DFT results

Ge (germanium) (space group Cmcm) was studied in DFT-LDA, where its electronic density of states near the Fermi level (within about 0.2 eV) equals 0.441 states/eV per atom and its ⟨v_F⟩ equals 13.92 10⁵ m/s.
ZrV4Mo (space group F-43m) was studied in HSE06 hybrid DFT, where its electronic density of states near the Fermi level (within about 0.2 eV) equals 1.007 states/eV per atom.
TaNb3 (space group Cmcm) was studied in r2SCAN+SOC, where its electronic density of states near the Fermi level (within about 0.2 eV) equals 1.430 states/eV per atom.
Hf2IrCu (space group Fm-3m) was studied in PBEsol+SOC, where its electronic density of states near the Fermi level (within about 0.2 eV) equals 0.683 states/eV per atom.
Within r2SCAN meta-GGA, In3PAs2 (space group I4/mmm) is found to have an electronic density of states near the Fermi level (within about 0.2 eV) of 0.505 states/eV per atom.
Within r2SCAN meta-GGA, Hf2RuRh (space group Fm-3m) (on the lattice of Ti2RuRh) is found to have an electronic density of states near the Fermi level (within about 0.2 eV) of 0.606 states/eV per atom and a ⟨v_F⟩ of 5.265 10⁵ m/s.
WMoPt4 (space group P4/mmm) (+2.4% uniaxial strain along [001], other dimensions held) was studied in OFR2, where its electronic density of states near the Fermi level (within about 0.2 eV) equals 0.681 states/eV per atom, its strain energy equals 10.98 meV/atom and its tension-positive uniaxial stress equals 9.591 GPa.
Within DFT (PBEsol), Mo2ZrN (space group Cmmm) (on the lattice of Hf2ZrN) is found to have an electronic density of states near the Fermi level (within about 0.2 eV) of 0.999 states/eV per atom and a ⟨v_F⟩ of 2.798 10⁵ m/s.
Within r2SCAN+SOC, LaScNi2Sn2 (space group P-3m1) (at 3 GPa) is found to have an electronic density of states near the Fermi level (within about 0.2 eV) of 0.410 states/eV per atom.
ScPt6Cu (space group P4/mmm) was studied in HSE06 hybrid DFT, where its electronic density of states near the Fermi level (within about 0.2 eV) equals 0.721 states/eV per atom.
Sc2CoIn (space group P4/mmm) (-1% biaxial strain in the (100) plane) was studied in HISS, where its electronic density of states near the Fermi level (within about 0.2 eV) equals 0.321 states/eV per atom, its electron spin polarization in an energy window around E_F equals 7.19 %, its highest spin magnetic moment among all atomic sites equals 1.846 μB, its strain energy equals 1.117 meV/atom and its mean in-plane stress (negative in compression) equals -1.072 GPa.
MgSc3Ru2 (space group P4/mmm) was studied in OFR2, where its electronic density of states near the Fermi level (within about 0.2 eV) equals 0.636 states/eV per atom.
Within DFT (PBEsol), Al3Ni2 (space group Immm) (-1% biaxial strain in the (100) plane) is found to have an electronic density of states near the Fermi level (within about 0.2 eV) of 0.421 states/eV per atom, a strain energy of 1.957 meV/atom and a mean in-plane stress (negative in compression) of -2.517 GPa.
Within WC, TiW3 (space group P4/nmm) is found to have an electronic density of states near the Fermi level (within about 0.2 eV) of 0.972 states/eV per atom.
Within DFT (PBEsol), WMoN (space group C2/m) is found to have an electronic density of states near the Fermi level (within about 0.2 eV) of 0.534 states/eV per atom, an orientationally averaged unscreened plasma frequency of 4.199 eV and an orientation-averaged ρλ product of 11.89 10⁻¹⁶ Ω m².
Within SCAN+rVV10, TiMoAl (space group P63/mmc) (on the lattice of TiNbAl) is found to have an electronic density of states near the Fermi level (within about 0.2 eV) of 0.562 states/eV per atom.
L12 TaCo3 (space group Pm-3m) (+1.5% biaxial strain in the (001) plane, other dimensions held) was studied in rev-vdW-DF2, where its electronic density of states near the Fermi level (within about 0.2 eV) equals 0.975 states/eV per atom, its ⟨v_F⟩ equals 2.486 10⁵ m/s, its strain energy equals 9.586 meV/atom and its mean in-plane stress (negative in compression) equals 8.241 GPa.
Within MS-PBEl, In3Ir2Ag (space group P4/mmm) is found to have an electronic density of states near the Fermi level (within about 0.2 eV) of 0.343 states/eV per atom.
Within HSEsol, CdSn4Te5 (space group I4/mmm) is found to have an electronic density of states near the Fermi level (within about 0.2 eV) of 0.062 states/eV per atom.
Within TM, LaPdSn2Si (space group I4mm) is found to have an electronic density of states near the Fermi level (within about 0.2 eV) of 0.287 states/eV per atom.
Within r2SCAN meta-GGA, CuAlSn (space group F-43m) is found to have an electronic density of states near the Fermi level (within about 0.2 eV) of 0.277 states/eV per atom, a ⟨v_F⟩ of 10.71 10⁵ m/s, an orientationally averaged unscreened plasma frequency of 6.805 eV and an orientation-averaged ρλ product of 12.07 10⁻¹⁶ Ω m².
Within r2SCAN+rVV10+SOC, InGaNSb (space group Pmn21) is found to have an electronic density of states near the Fermi level (within about 0.2 eV) of 0.248 states/eV per atom.
Within DFT (PBEsol), CaCu2Zn2B (space group P4/mmm) is found to have an electronic density of states near the Fermi level (within about 0.2 eV) of 0.261 states/eV per atom, a VRH shear modulus G of 51.81 GPa, a Young's modulus E in the Hill approximation of 132.2 GPa, a second-order elastic constant C11 of 228.7 GPa, a second-order elastic constant C12 of 34.44 GPa and a second-order elastic constant C13 of 49.37 GPa.
YPd2Al3 (space group P6/mmm) (+1.5% biaxial strain in the (10-10) plane) was studied in r2SCAN+SOC, where its electronic density of states near the Fermi level (within about 0.2 eV) equals 0.394 states/eV per atom, its strain energy equals 6.111 meV/atom and its mean in-plane stress (negative in compression) equals 3.651 GPa.
Within DFT-LDA, Ti3Zn2Si (space group P4/mmm) (on the lattice of Ti3Zn2Ga) is found to have an electronic density of states near the Fermi level (within about 0.2 eV) of 0.959 states/eV per atom.
MoRu3Si2 (space group P4/mmm) was studied in HSEsol, where its electronic density of states near the Fermi level (within about 0.2 eV) equals 0.272 states/eV per atom.
Ni3B (trinickel boride) (space group R-3c) (on the lattice of Ni3C) was studied in HSE06 hybrid DFT, where its electronic density of states near the Fermi level (within about 0.2 eV) equals 0.280 states/eV per atom.
full-Heusler ScCo2Sn (at 20 GPa) was studied in r2SCAN meta-GGA, where its electronic density of states near the Fermi level (within about 0.2 eV) equals 0.308 states/eV per atom, its ⟨v_F⟩ equals 4.999 10⁵ m/s, its electron spin polarization in an energy window around E_F equals 72.19 % and its highest spin magnetic moment among all atomic sites equals 0.761 μB. Experiment gives ScCo2Sn (Fm-3m) at ambient pressure an ordered moment of 0.55 μB (for Co, magnetization at 5 K).
Within revTPSS, BaCu2Ga2 (space group I4/mmm) is found to have an electronic density of states near the Fermi level (within about 0.2 eV) of 0.506 states/eV per atom.
TiTaAl2 (space group P2/m) was studied in r2SCAN meta-GGA, where its electronic density of states near the Fermi level (within about 0.2 eV) equals 0.828 states/eV per atom and its ⟨v_F⟩ equals 2.906 10⁵ m/s.
Within r2SCAN+rVV10, PdNiSn4 (space group P4/mmm) (at 2 GPa) is found to have an electronic density of states near the Fermi level (within about 0.2 eV) of 0.380 states/eV per atom.
Ag2AuCu (space group P4/mmm) was studied in DFT (PBEsol), where its electronic density of states near the Fermi level (within about 0.2 eV) equals 0.263 states/eV per atom, its ⟨v_F⟩ equals 10.15 10⁵ m/s, its VRH shear modulus G equals 37.44 GPa, its Young's modulus E in the Hill approximation equals 103.3 GPa, its second-order elastic constant C11 equals 207.1 GPa and its second-order elastic constant C12 equals 98.38 GPa.